1. AgInFe4O8 (I-4m2, #119): WC largest spin moment on one atom 3.651 μB
2. half-Heusler GdPtBi: hybrid DFT (HSE06) largest spin moment on one atom 6.917 μB; vs experiment: ordered moment = 7.6 μB (half-Heusler (MgAgAs type), for Gd, 0 K, neutron powder diffraction)
3. (110)-oriented chromium tantalate surface (I41md, #109), 4.6 Å slab: DFT-PBEsol largest spin moment on one atom 2.236 μB
4. K2MnTe2 (Ibam): DFT-PBE largest spin moment on one atom 4.210 μB